Computed values

Q: What does PBEsol give for monoclinic Ag6Ge2O7 (P21) (uniaxial [001] strain of -1%)?
A: The cell volume per atom is 14.3 Å³/atom.
Measurements on unstrained Ag6Ge2O7 (P21) find a volume of 14.50 Å³/atom (diffraction).

Task: estimate the MACE-MPA-0 (machine-learned potential) result for rhombohedral Sc4InAl2N7 (R-3m) (at a pressure of 4.5 GPa).
Answer: cell volume per atom 10.7 Å³/atom

Q: What does PBEsol give for rhombohedral Pd4In3 (R-3) (uniaxial [1-100] strain of +1.5%)?
A: The cell volume per atom is 16.8 Å³/atom.

Q: What does EAM (force field) give for orthorhombic TiAg6Al5 (Cmmm)?
A: The cell volume per atom is 16.9 Å³/atom.

Q: What does TM give for tetragonal USiS (P4/nmm) (+1.6% (001) biaxial strain)?
A: The cell volume per atom is 18.7 Å³/atom.
Experiment gives unstrained USiS (P4/nmm) a volume of 19.59 Å³/atom (diffraction).

Q: What does r²SCAN+D3(BJ) give for trigonal Nb2SiSTe (P3m1)?
A: The cell volume per atom is 20.7 Å³/atom.

Q: What does rev-vdW-DF2 give for Ge2HfSe2Te2 (C2/m)?
A: The cell volume per atom is 28.2 Å³/atom.

Q: What does PET-OMat-S (machine-learned potential) give for WRuNi2Ge2 (P4mm)?
A: The cell volume per atom is 13.6 Å³/atom.

Task: estimate the r2SCAN result for tetragonal BeFe2Si (P4/mmm).
Answer: cell volume per atom 9.5 Å³/atom

Q: What does rev-vdW-DF2 give for triclinic PdS2Br6 (P-1) (at a pressure of 8 GPa)?
A: The cell volume per atom is 22.2 Å³/atom.

Task: estimate the r2SCAN result for hexagonal SiW2AlC2 (P63/mmc).
Answer: cell volume per atom 11.4 Å³/atom

Task: estimate the r²SCAN+rVV10 result for monoclinic C8H7Cl4N2O2 (P21/m) (at a pressure of 3 GPa).
Answer: cell volume per atom 10.3 Å³/atom
Experimentally, C8H7Cl4N2O2 (P21/m) at ambient pressure has a volume of 11.99 Å³/atom (100 K, diffraction).

Task: estimate the MACE-MPA-0 (machine-learned potential) result for tetragonal Pb4CdS4Te (I4/m) (uniaxial [100] strain of +0.5%).
Answer: cell volume per atom 28.0 Å³/atom

Q: What does PET-OMat-S (machine-learned potential) give for monoclinic Cu4SnGeTe6 (Cm) (uniaxial [010] strain of -1%)?
A: The cell volume per atom is 28.4 Å³/atom.

Task: estimate the MEAM (force field) result for hexagonal MnCo3 (P63/mmc).
Answer: cell volume per atom 11.2 Å³/atom

Q: What does PBEsol give for monoclinic PdCo4 (C2/m)?
A: The cell volume per atom is 11.3 Å³/atom.

Q: What does r2SCAN give for tetragonal CrPt5 (P4/mmm) (remark: doubtful)?
A: The cell volume per atom is 15.0 Å³/atom.

Q: What does PBEsol give for tetragonal Co2Ag2Cu (I4mm)?
A: The cell volume per atom is 13.2 Å³/atom.

Q: What does HSE06 give for trigonal disodium oxide (Na2O) (P-3m1)?
A: The cell volume per atom is 19.9 Å³/atom.
In experiments on Na2O (Fm-3m), the volume is 14.25 Å³/atom (diffraction).

Task: estimate the PBE result for cubic Cr3Co3C (Fd-3m).
Answer: cell volume per atom 10.3 Å³/atom

Task: estimate the MS-PBEl result for Au5Sn (R32).
Answer: cell volume per atom 17.9 Å³/atom
When Au5Sn (R32) is measured, the volume is 17.88 Å³/atom (diffraction).

Task: estimate the r²SCAN+D3(BJ) result for HfV2SnS8 (P2/m) (spins alternating (001) planes).
Answer: cell volume per atom 20.2 Å³/atom

Task: estimate the vdW-DF3-opt2 result for tetragonal IrRh2Pt12 (I4/m).
Answer: cell volume per atom 15.0 Å³/atom

Task: estimate the PBEsol result for cubic nickel cobalt sulphide (NiCo2S4) (Fd-3m) (-2% (001) biaxial strain).
Answer: cell volume per atom 13.6 Å³/atom

Task: estimate the PBEsol result for rhombohedral Ba2BiTaO6 (R-3).
Answer: cell volume per atom 15.6 Å³/atom

Q: What does GFN1-xTB (tight binding) give for hexagonal W3MoS8 (P-6m2) (remark: doubtful: it relaxed to a cell whose proportions differ from the given one's by over 8%)?
A: The cell volume per atom is 17.1 Å³/atom.

Task: estimate the PBEsol result for monoclinic Sr3Mg2P4 (C2/m) (+2% (100) biaxial strain).
Answer: cell volume per atom 24.6 Å³/atom

Task: estimate the PET-MAD-S 1.6 (machine-learned potential) result for trigonal CaMg5As4 (P-3m1) (+2% (0001) biaxial strain).
Answer: cell volume per atom 22.9 Å³/atom

Q: What does PBEsol give for tetragonal HfRh4In2Si (P4/mmm) (-2% (001) biaxial strain)?
A: The cell volume per atom is 15.2 Å³/atom.

Task: estimate the r²SCAN+D3(BJ) result for orthorhombic TiBr2Cl (Amm2).
Answer: cell volume per atom 26.7 Å³/atom

Q: What does PET-OMat-S (machine-learned potential) give for tetragonal Sc4Ti2N (I4/mmm)?
A: The cell volume per atom is 20.5 Å³/atom.

Task: estimate the optB88-vdW result for orthorhombic Nb6Pd3Au (Amm2).
Answer: cell volume per atom 17.2 Å³/atom